[SevenNet-0 (machine-learned potential)] C1 Nb1 V1 (P2₁/m, monoclinic) (remark: without LO-TO splitting): highest optical phonon frequency at Γ = 605 cm⁻¹
[PBEsol] Co1 Pt1 Si2 (Pmc2₁, orthorhombic) (remark: without LO-TO splitting): highest optical phonon frequency at Γ = 439 cm⁻¹
[PBEsol] HfZrCN (P3m1) (remark: without LO-TO splitting): highest optical phonon frequency at Γ = 702 cm⁻¹
[PBEsol] Au3 Cu1 Sn4 (P3̄m1, trigonal) (remark: without LO-TO splitting): highest optical phonon frequency at Γ = 215 cm⁻¹
[PBE] N3 V1 W2 (Amm2, orthorhombic) (remark: without LO-TO splitting): highest optical phonon frequency at Γ = 601 cm⁻¹
[PBEsol] Al2 In3 N6 Sc1 (C2/m, monoclinic) (remark: without LO-TO splitting): highest optical phonon frequency at Γ = 630 cm⁻¹
[PET-MAD-S 1.6 (machine-learned potential)] Ge1 Si1 W1 (I4mm, tetragonal) (remark: without LO-TO splitting): highest optical phonon frequency at Γ = 361 cm⁻¹
[SevenNet-0 (machine-learned potential)] C2 Nb1 Ta1 (C2/m, monoclinic) (remark: without LO-TO splitting): highest optical phonon frequency at Γ = 556 cm⁻¹
[PET-OMat-S (machine-learned potential)] Co1 Ni1 Pt1 (P2/m, monoclinic) (remark: without LO-TO splitting): highest optical phonon frequency at Γ = 258 cm⁻¹
[PBEsol] As2 Ga5 P2 Sb1 (I4̄m2, tetragonal) (remark: without LO-TO splitting): highest optical phonon frequency at Γ = 345 cm⁻¹
[PBEsol] Mn1 Sb2 Si1 (P3m1, trigonal) (remark: without LO-TO splitting): highest optical phonon frequency at Γ = 364 cm⁻¹
[MACE-MPA-0 (machine-learned potential)] silver indium selenide (P3m1, trigonal) (remark: without LO-TO splitting): highest optical phonon frequency at Γ = 203 cm⁻¹ [experiment: AgInSe2 (I-42d): highest zone-centre phonon = 219 cm⁻¹ (single crystal, polarised far-infrared reflectivity at room temperature)]
[SevenNet-l3i5 (machine-learned potential)] Ru2CoCu (Pmmm) (remark: without LO-TO splitting): highest optical phonon frequency at Γ = 246 cm⁻¹
[PBEsol] Ni2 Pd3 Pt1 Si3 (Amm2, orthorhombic) (remark: without LO-TO splitting): highest optical phonon frequency at Γ = 404 cm⁻¹
[PET-OMAD-S (machine-learned potential)] Hf1 N2 Zr1 (P6̄m2, hexagonal) (remark: without LO-TO splitting): highest optical phonon frequency at Γ = 636 cm⁻¹
[MACE-MPA-0 (machine-learned potential)] Al2 Cu1 Pt1 (P2₁, monoclinic) (remark: without LO-TO splitting): highest optical phonon frequency at Γ = 346 cm⁻¹